First-principles data

Hf2MoN3 (space group P-6m2) by r2SCAN meta-GGA => lattice constant a 3.044 Å, lattice constant c 16.53 Å
SnSi13 (space group #44) by r2SCAN meta-GGA => lattice constant a 3.901 Å, lattice constant b 27.34 Å, lattice constant c 5.522 Å
NiAs-type aluminum monophosphide (space group #194), Mn replacing Al (Mn_Al), 1 in every 18 substituted by r2SCAN meta-GGA => lattice constant a 3.588 Å, lattice constant c 5.709 Å, mean distance from the doped site to its 6 nearest neighbours 2.509 Å, change in volume per atom -0.123 %
KAgC2 (space group #123) by r2SCAN meta-GGA => lattice constant a 4.252 Å, lattice constant c 5.297 Å
Ta2NbMoSe8 (space group #187) by r2SCAN+rVV10 => lattice constant a 3.417 Å, lattice constant c 26.03 Å
NbNiSi2 (space group #129) by DFT (PBEsol) => lattice constant a 3.548 Å, lattice constant c 8.598 Å
Zr3TiN4 (space group #2) by r2SCAN meta-GGA => lattice constant a 3.190 Å, lattice constant b 5.519 Å, lattice constant c 5.527 Å
LaNiO3 (space group #167), Ru replacing Ni (Ru_Ni), 12.5% Ru doping by r2SCAN meta-GGA => lattice constant a 5.512 Å, lattice constant c 13.18 Å, mean distance from the doped site to its 6 nearest neighbours 1.940 Å, change in volume per atom 2.658 %
GaAl3PAs3 (space group #38) by r2SCAN meta-GGA => lattice constant a 3.976 Å, lattice constant b 7.953 Å, lattice constant c 11.25 Å
BaZnCO3F2 (space group P63/m) by HSE06 hybrid DFT => lattice constant a 4.862 Å, lattice constant c 10.00 Å [expt.: a = 4.852, c = 9.854 Å (diffraction)]
Mn2GeS4 (space group #141) by DFT (PBEsol) => lattice constant a 6.919 Å, lattice constant c 9.792 Å
Sb2AsS2 (space group #12) by r2SCAN+D3(BJ) => lattice constant a 10.85 Å, lattice constant b 3.944 Å, lattice constant c 12.50 Å
MnGeCl4 (space group #12) by r2SCAN+rVV10 => lattice constant a 11.79 Å, lattice constant b 3.751 Å, lattice constant c 6.615 Å
ZrCuGeAs (space group #129) by r2SCAN meta-GGA => lattice constant a 3.712 Å, lattice constant c 9.665 Å [expt.: a = 3.716, c = 9.564 Å (single crystal, single-crystal X-ray diffraction)]
chalcopyrite magnesium germanium diarsenide by HSE06 hybrid DFT => lattice constant a 5.970 Å, lattice constant c 11.10 Å
Sr2VNbO6 (space group #12), Lu replacing Sr (Lu_Sr), 1 in every 6 substituted by DFT (PBEsol) => lattice constant a 9.561 Å, lattice constant b 5.558 Å, lattice constant c 5.547 Å, mean distance from the doped site to its 12 nearest neighbours 2.719 Å, change in volume per atom -0.182 %
La3YSc2O9 (space group Cm) by HSE06 hybrid DFT => lattice constant a 13.12 Å, lattice constant b 3.855 Å, lattice constant c 9.683 Å
InAl3P2As2 (space group Cm), Sb substituting for P (next to 3 Al and 1 In), 1 in 8 by HSE06 hybrid DFT => lattice constant a 13.40 Å, lattice constant b 4.048 Å, lattice constant c 7.009 Å, mean distance from the doped site to its 4 nearest neighbours 2.644 Å, change in volume per atom 2.194 %
CaFAt, Na substituting for Ca in a sheet, 1 in 8 by r2SCAN meta-GGA => lattice constant a 4.028 Å, height between the outermost atoms 6.184 Å, mean distance from the doped site to its 4 nearest neighbours 2.402 Å, change in area per atom -1.834 %
BaPt4In6 (space group #187), Pb replacing In (Pb_In) (12-fold site), 1 in every 18 substituted by r2SCAN meta-GGA => lattice constant a 7.880 Å, lattice constant c 4.435 Å, mean distance from the doped site to its 12 nearest neighbours 3.190 Å, change in volume per atom 0.686 %
Pd4Ag3, thin (101)-oriented layer, ≈8-Å-thick layer, film plane {771} in the underlying cubic frame by DFT (PBEsol) => lattice constant a 2.773 Å, lattice constant b 28.13 Å, mean distance to the nearest neighbour 2.696 Å, height between the outermost atoms 7.483 Å
BaCa4Te5 (space group C2/m) by HSE06 hybrid DFT => lattice constant a 15.28 Å, lattice constant b 4.602 Å, lattice constant c 11.31 Å, density 4.489 g/cm³, mean distance to the nearest neighbour 3.194 Å, β of the conventional cell 119.5 °
La4P3F (space group Cmmm) by r2SCAN meta-GGA => lattice constant a 8.369 Å, lattice constant b 11.76 Å, lattice constant c 4.200 Å
Cs2SrSn2Se4 (space group #12) by r2SCAN meta-GGA => lattice constant a 18.44 Å, lattice constant b 4.279 Å, lattice constant c 9.165 Å, density 4.700 g/cm³, mean distance to the nearest neighbour 2.932 Å, β of the conventional cell 117.6 °